DFT results

Task: estimate the GGA-PBE result for monoclinic ordered Ga0.5Al1.5O3 (#8) (-1% axial strain in the [100] direction).
Answer: lattice constant a 11.97 Å, lattice constant b 2.992 Å, lattice constant c 5.740 Å, density 4.101 g/cm³, mean distance to the nearest neighbour 1.812 Å and shortest distance from O to its first shell of neighbours 1.773 Å

Q: What does r²SCAN give for Mn2SeTe (P2/m) (-1.5% uniaxial strain along [001])?
A: The lattice constant a is 4.008 Å, the lattice constant b is 4.007 Å, the lattice constant c is 5.550 Å, the density is 5.896 g/cm³, the mean distance to the nearest neighbour is 2.775 Å and the shortest distance from Se to its first shell of neighbours is 2.775 Å.

Task: estimate the GGA-PBE result for monoclinic TaNbV2N4 (#6) (+0.75% axial strain in the [100] direction).
Answer: lattice constant a 7.493 Å, lattice constant b 2.867 Å, lattice constant c 7.425 Å, density 9.044 g/cm³, mean distance to the nearest neighbour 2.116 Å and shortest distance from V to its first shell of neighbours 2.062 Å

Task: estimate the GGA-PBEsol result for monoclinic SnGe3Si2N8 (#6) ((001)-plane biaxial strain: -0.8%).
Answer: lattice constant a 7.880 Å, lattice constant b 3.053 Å, lattice constant c 8.086 Å, density 4.925 g/cm³, mean distance to the nearest neighbour 1.800 Å and shortest distance from Si to its first shell of neighbours 1.742 Å

Q: What does GGA-PBEsol give for BAl3Sb4 (Pmm2) (at 3 GPa)?
A: The lattice constant a is 3.682 Å, the lattice constant b is 5.319 Å, the lattice constant c is 9.504 Å, the density is 5.164 g/cm³, the mean distance to the nearest neighbour is 2.518 Å and the shortest distance from Sb to its first shell of neighbours is 2.266 Å.

Task: estimate the PBE+U result for orthorhombic TlMnHfF7 (#63).
Answer: lattice constant a 6.739 Å, lattice constant b 11.14 Å and lattice constant c 8.355 Å

Q: What does r²SCAN give for cubic Ca3Au8 (#229) (at p = 3 GPa)?
A: The lattice constant a is 9.816 Å, the density is 11.91 g/cm³, the mean distance to the nearest neighbour is 2.830 Å, the shortest distance from Ca to its first shell of neighbours is 3.073 Å, the longest distance from Ca to its first shell of neighbours is 3.490 Å and the change in volume is -4.133 %.

Q: What does GGA-PBE give for monoclinic Au3PdSn4 (#10)?
A: The lattice constant a is 5.699 Å, the lattice constant b is 4.318 Å, the lattice constant c is 7.473 Å, the density is 10.59 g/cm³, the mean distance to the nearest neighbour is 2.822 Å and the β of the conventional cell is 90.37 °.

Task: estimate the PBE+D3(BJ) result for trigonal InAl5N3As3 (#156) (at p = 6 GPa).
Answer: lattice constant a 3.181 Å, lattice constant c 20.79 Å, density 4.708 g/cm³, mean distance to the nearest neighbour 2.058 Å, shortest distance from Al to its first shell of neighbours 1.832 Å and longest distance from Al to its first shell of neighbours 1.947 Å

Task: estimate the r²SCAN result for monoclinic BaSr2Sn3O6 (#5) ((001)-plane biaxial strain: -3.6%).
Answer: lattice constant a 9.551 Å, lattice constant b 5.643 Å, lattice constant c 7.481 Å, density 6.301 g/cm³, mean distance to the nearest neighbour 2.188 Å and shortest distance from O to its first shell of neighbours 2.034 Å

Q: What does DFT-LDA give for tetragonal CoNiAl2 (#123) (at p = 12 GPa)?
A: The lattice constant a is 2.750 Å, the lattice constant c is 5.585 Å, the density is 6.748 g/cm³, the mean distance to the nearest neighbour is 2.389 Å, the shortest distance from Ni to its first shell of neighbours is 2.404 Å and the longest distance from Ni to its first shell of neighbours is 2.404 Å.

Q: What does GGA-PBEsol give for M'-LuTaO4 (#13) (+2% axial strain in the [010] direction)?
A: The lattice constant a is 5.038 Å, the lattice constant b is 5.493 Å, the lattice constant c is 5.209 Å, the density is 9.727 g/cm³, the mean distance to the nearest neighbour is 1.970 Å and the shortest distance from Lu to its first shell of neighbours is 2.221 Å.
In the lab, LuTaO4 (M'-type fergusonite, P2/a, P2/c) shows a = 5.237, b = 5.424, c = 5.058 Å (ceramic, P2/a setting, powder XRD, on the paper's own axes). In the lab, unstrained LuTaO4 (phase not stated) shows a density of 9.75 g/cm³.

Task: estimate the GGA-PBE result for InGa2N3 (P3m1).
Answer: lattice constant a 3.335 Å, lattice constant c 16.41 Å, density 6.226 g/cm³ and mean distance to the nearest neighbour 1.993 Å

Task: estimate the GGA-PBEsol result for yavapaiite-type BaGeP2O8.
Answer: lattice constant a 7.991 Å, lattice constant b 5.100 Å, lattice constant c 7.724 Å, density 4.235 g/cm³, mean distance to the nearest neighbour 1.668 Å and β of the conventional cell 94.97 °

Q: What does GGA-PBEsol give for orthorhombic Li3Ag3Sn2 (#25) ((001)-plane biaxial strain: -1%)?
A: The lattice constant a is 4.649 Å, the lattice constant b is 5.908 Å, the lattice constant c is 5.004 Å, the density is 7.031 g/cm³, the mean distance to the nearest neighbour is 2.835 Å and the shortest distance from Li to its first shell of neighbours is 2.818 Å.

Q: What does r²SCAN give for tetragonal PbSrNb2O6 (#123) ((001)-plane biaxial strain: +2.4%)?
A: The lattice constant a is 4.140 Å, the lattice constant c is 7.998 Å, the density is 6.986 g/cm³, the mean distance to the nearest neighbour is 2.201 Å, the shortest distance from Pb to its first shell of neighbours is 2.904 Å and the longest distance from Pb to its first shell of neighbours is 2.927 Å.

Task: estimate the PBE+U result for orthorhombic Li4Mn3In3O12 (#22).
Answer: lattice constant a 5.810 Å, lattice constant b 9.954 Å and lattice constant c 17.40 Å

Task: estimate the GGA-PBE result for tetragonal ordered MgS0.5Se0.5 (#115) ((001)-plane biaxial strain: +2.4%).
Answer: lattice constant a 4.231 Å, lattice constant c 5.631 Å, density 2.630 g/cm³, mean distance to the nearest neighbour 2.520 Å, shortest distance from Se to its first shell of neighbours 2.587 Å and longest distance from Se to its first shell of neighbours 2.587 Å

Q: What does GGA-PBEsol give for HfMoN2 (P-6m2) (at 6 GPa)?
A: The lattice constant a is 2.908 Å, the lattice constant c is 5.740 Å, the density is 11.95 g/cm³, the mean distance to the nearest neighbour is 2.177 Å, the shortest distance from N to its first shell of neighbours is 2.144 Å and the longest distance from N to its first shell of neighbours is 2.276 Å.

Q: What does GGA-PBE give for hexagonal AuCuV2O4 (#187) (at p = 15 GPa)?
A: The lattice constant a is 2.737 Å, the lattice constant c is 12.94 Å, the density is 8.430 g/cm³, the mean distance to the nearest neighbour is 1.950 Å and the mean distance from the O site to its 4 nearest neighbours is 1.987 Å.

Q: What does PBE+D3(BJ) give for trigonal TaMoS2Se2 (#156) ((0001)-plane biaxial strain: -3%)?
A: The lattice constant a is 3.191 Å, the lattice constant c is 12.47 Å, the density is 7.534 g/cm³, the mean distance to the nearest neighbour is 2.457 Å, the shortest distance from Se to its first shell of neighbours is 2.522 Å and the longest distance from Se to its first shell of neighbours is 2.567 Å.

Q: What does GGA-PBE give for hexagonal Hf9Cr4Co (#194)?
A: The lattice constant a is 8.565 Å and the lattice constant c is 8.008 Å.

Task: estimate the GGA-PBE result for Tl (P63/mmc).
Answer: lattice constant a 3.613 Å, lattice constant c 5.501 Å, density 10.92 g/cm³ and mean distance to the nearest neighbour 3.452 Å
In the lab, it shows a = 3.46, c = 5.53 Å (hexagonal) and a density of 11.84 g/cm³ (293 K).

Q: What does GGA-PBEsol give for monoclinic ordered Si1.5Ge1.5N4 (#6) ((001)-plane biaxial strain: -1.5%)?
A: The lattice constant a is 7.698 Å, the lattice constant b is 2.950 Å, the lattice constant c is 7.883 Å, the density is 4.395 g/cm³, the mean distance to the nearest neighbour is 1.754 Å and the shortest distance from N to its first shell of neighbours is 1.716 Å.

Task: estimate the GGA-PBEsol result for TaNb2V3N6 (Pm).
Answer: lattice constant a 5.620 Å, lattice constant b 2.844 Å, lattice constant c 7.367 Å, density 8.717 g/cm³, mean distance to the nearest neighbour 2.098 Å and β of the conventional cell 102.4 °

Task: estimate the PBE+U result for Li2ZnV3O8 (P31c).
Answer: lattice constant a 5.903 Å and lattice constant c 9.792 Å

Task: estimate the GGA-PBE result for monoclinic ordered Ga0.75Al0.25N (#8) ((100)-plane biaxial strain: +3%).
Answer: lattice constant a 11.72 Å, lattice constant b 3.291 Å, lattice constant c 5.698 Å, density 5.049 g/cm³, mean distance to the nearest neighbour 1.959 Å and shortest distance from Al to its first shell of neighbours 1.922 Å

Task: estimate the DFT-LDA result for orthorhombic InAl4As4Sb (#44).
Answer: lattice constant a 4.115 Å, lattice constant b 4.116 Å, lattice constant c 29.07 Å, density 4.346 g/cm³, mean distance to the nearest neighbour 2.492 Å and shortest distance from Al to its first shell of neighbours 2.457 Å

Task: estimate the r²SCAN result for La2LuAl3S9 (Cmmm) (at 6 GPa).
Answer: lattice constant a 6.431 Å, lattice constant b 19.53 Å, lattice constant c 4.523 Å, density 4.807 g/cm³, mean distance to the nearest neighbour 2.406 Å and mean distance from the S site to its 2 nearest neighbours 2.288 Å

Q: What does r²SCAN give for rhombohedral LiCa3MgB3N6 (#166) ((0001)-plane biaxial strain: +1.2%)?
A: The lattice constant a is 10.14 Å, the lattice constant c is 5.748 Å, the density is 2.608 g/cm³, the mean distance to the nearest neighbour is 1.726 Å, the shortest distance from N to its first shell of neighbours is 1.331 Å and the longest distance from N to its first shell of neighbours is 1.331 Å.

Q: What does GGA-PBEsol give for monoclinic ordered In0.75Ga0.25N (#6) (-0.8% axial strain in the [010] direction)?
A: The lattice constant a is 5.597 Å, the lattice constant b is 3.412 Å, the lattice constant c is 6.009 Å, the density is 6.803 g/cm³, the mean distance to the nearest neighbour is 2.048 Å and the shortest distance from In to its first shell of neighbours is 2.119 Å.

Q: What does GGA-PBE give for rhombohedral K2TaNbO6 (#160) ((0001)-plane biaxial strain: +3%)?
A: The lattice constant a is 5.883 Å, the lattice constant c is 13.86 Å, the density is 5.375 g/cm³, the mean distance to the nearest neighbour is 2.089 Å, the shortest distance from O to its first shell of neighbours is 1.911 Å and the longest distance from O to its first shell of neighbours is 2.208 Å.